When a neutral vacant O site (Va_{O}) (next to 1 Mg and 3 Zn) in ordered Mg0.5Zn0.5O (space group P3m1) (vs. pure elements, 36 atoms/cell) is calculated with MACE-MPA-0+D3(BJ) (machine-learned potential), the defect formation energy is 4.80 eV.

When a neutral S antisite on the Se site (S_{Se}) in a sheet of TlGaSSe (cell size N_atoms = 36) is calculated with HSE06@PBE (remark: doubtful), the ionization energy is 5.92 eV.

Measurements on TaN (P63/mmc) find a volume of 9.89 Å³/atom (diffraction). When TaN (space group P63/mmc) is calculated with PET-OMat-S (machine-learned potential), the volume is 10.9 Å³/atom.

We ran DFT (PBEsol) on AgGaO2 (space group P3m1) and found that its lattice constant a is 3.135 Å, its lattice constant c is 6.190 Å, its density is 6.604 g/cm³, its mean distance to the nearest neighbour is 1.934 Å and its shortest distance between two atoms is 1.755 Å.

When a (100) film of WNb (about 10 Å thick, with Ni for the outermost Nb) is calculated with DFT-LDA, the mean distance to the nearest neighbour is 2.595 Å, the height between the outermost atoms is 7.420 Å and the distance from a replaced site to the nearest atom of the rest of the film is 2.504 Å.

We ran DFT (PBE) on Si on the Zr site (Si_{Zr}) in monoclinic ZrO2 (space group P21/c) (site fraction 1/8) and found that its lattice constant a is 5.142 Å, its lattice constant b is 5.121 Å, its lattice constant c is 5.421 Å, its mean distance from the doped site to its 7 nearest neighbours is 2.071 Å and its change in volume per atom is -2.370 %.

We ran DFT (PBE) on the (10-10) surface of ordered Zr0.5Ti0.5N (space group R-3m) (5.4 Å thin film) and found that its surface energy is 2.50 J/m2.

We ran PET-OMat-S (machine-learned potential) on a neutral vacant C site (Va_{C}) in Nb3CN2 (space group P-6m2) (vs. pure elements, 24 atoms/cell) and found that its defect formation energy is 2.12 eV.